DFT results

* trigonal TiCo₆Ge₃Si₃ (P3m1): RPBE (remark: doubtful: it includes the strain energy of another functional's geometry) formation energy per atom -0.36 eV atom⁻¹
* trigonal Ga₂SeS (P3̄m1): PBE+D3(BJ) lowest zone-center optical phonon frequency (negative if imaginary) 23.61 cm^-1
* trigonal Zn₃Se₂Te (P3̄m1): SCAN N(E) within ~0.2 eV of EF 0.213 states/eV per atom
* tetragonal GeScSbSe₂Te₂ (I4̄m2): SevenNet-0 (machine-learned potential) lowest zone-center optical phonon frequency (negative if imaginary) -71.70 cm^-1
* cubic BaZrO₃ (Pm3̄m): PBEsol average electron effective mass 0.48 m0
* orthorhombic Li₄TeSeO₈ (Amm2): SCAN (remark: doubtful) harmonic average of the effective mass of holes over crystal directions 2.488 m0
* orthorhombic Ba₂SrTi₃O₉ (Amm2), (001) biaxial strain, ε = -1.6%: rigid-ion Morse (force field) (remark: doubtful) strain energy 7.222 meV atom⁻¹, average in-plane stress (σxx + σyy)/2 (tensile > 0) -5.902 GPa
* tetragonal Ti₄Ru₅Ni (P4/mmm), (110) biaxial strain, ε = -1.5%: PBEsol strain component in the direction normal to (110) 1.219 %
* hexagonal Sc₂ZnSiO₆ (P6̄m2): MACE-MPA-0 (machine-learned potential) single-crystal elastic constant C44 53.39 GPa
* Ti3WAl8 (Amm2): PBEsol formation energy per atom -0.33 eV atom⁻¹
* hexagonal GaBC (P6̄m2): MACE-MPA-0 (machine-learned potential) (remark: doubtful: it relaxed to a cell whose proportions differ from the given one's by over 8%) lowest zone-center optical phonon frequency (negative if imaginary) -109.0 cm^-1
* orthorhombic PbSn (Pmma): LAK average volume per atom 42.3 A^3/atom
* B20 NiSi (P2₁3), uniaxial strain ∥ [110]: +3%: SevenNet-0 (machine-learned potential) strain energy 2.120 meV atom⁻¹, applied uniaxial stress (σ > 0 for tension) 1.872 GPa
* monoclinic YGaAl₂N₄ (C2/m): LAK (remark: doubtful: it relaxed to a cell whose proportions differ from the given one's by over 8%) theoretical energy band gap 2.43 eV
* rhombohedral HfTa₂Nb₂Ge₅ (R3m): PBE theoretical energy band gap 0.00 eV
* tetragonal Sn₅MgO₆ (P4mm), (001) biaxial strain, ε = +1.6%: r2SCAN+D3(BJ) average electron effective mass 0.37 m0
* rhombohedral MgInAlO₄ (R3m), uniaxial strain ∥ [11̄00]: -1%: MACE-MPA-0 (machine-learned potential) average volume per atom 11.5 A^3/atom
* rhombohedral CsK₃Cl₄ (R3̄m), uniaxial strain ∥ [112̄0]: -1.6%: PBE+D3(BJ) average electron effective mass 0.44 m0
* HfSnGe2O8 (Cm): PBE (remark: doubtful) harmonic average of the effective mass of holes over crystal directions 5.061 m0
* MgCd2Se3 (Imm2): PBE harmonic average of the effective mass of holes over crystal directions 0.319 m0
* rhombohedral Bi₂Te₂S (R3̄m), (0001) biaxial strain, ε = +3.6%: PBE+D3(BJ) average volume per atom 31.5 A^3/atom; vs experimental value: unstrained Bi2Te2S (R-3m): volume = 32.29 Å³/atom (diffraction)
* monoclinic LiCo₃O₆ (C2/m): PBEsol a 4.817 angstrom, b lattice parameter 8.315 angstrom, c-axis length 5.100 angstrom, crystal density 4.797 g cm⁻³, mean NN distance 1.886 angstrom, conventional unit cell angle β 108.6 °
* rutile TiO2 (P42/mnm), -1.5% biaxial strain in the (100) plane: HSE06 theoretical energy band gap 3.42 eV; vs experimental value: unstrained TiO2 (rutile, P42/mnm): band gap = 3.1 eV (nominal reported gap)
* monoclinic Ba₂Co₂In (C2): PBE largest on-site spin moment 1.190 μB